Formula  Symmetry  System  Method  Remark  V/N [Å³/atom]  experiment
cubic diamond (carbon)  -  -  GGA-PBEsol  -  5.6  volume = 5.67 Å³/atom (293 K, diffraction)
intermetallic Mn<sub>2</sub>FeGa  #123  -  HSE06  doubtful: it relaxed to a cell whose proportions differ from the given one's by over 8%  15.1  -
Sn2S3Se  P-3m1  -  r2SCAN+D3(BJ)  -  23.9  -
tungsten diboride (WB<sub>2</sub>)  #166  -  r²SCAN  -  9.1  WB2 (P6/mmm): volume = 8.03 Å³/atom (diffraction)
TiMoC (titanium molybdenum carbide)  #31  -  r²SCAN  -  12.5  -
Bi2O2Se  I4/mmm  -  PBEsol+D3  -  18.4  volume = 18.49 Å³/atom (diffraction)
intermetallic Nb<sub>9</sub>Fe<sub>2</sub>Ru  #12  -1% biaxial strain in the (001) plane  r²SCAN  -  16.1  -
intermetallic HfW  #227  -  SCAN+rVV10  -  17.5  -
SnSiS<sub>2</sub>Se<sub>2</sub>  #5  -  PET-OMAD-S (machine-learned potential)  -  26.4  -
CZTS (Cu<sub>2</sub>ZnSnS<sub>4</sub>)  #121  +1.5% uniaxial strain along [100]  HSE06  -  20.3  unstrained Cu2ZnSnS4 (I-4): volume = 20.02 Å³/atom (293 K, diffraction)
ordered Cs<sub>0.5</sub>Rb<sub>0.5</sub>Au  #123  -  PBE0  -  39.1  -
TaVCSe<sub>2</sub>  #156  -  rVV10  -  16.6  -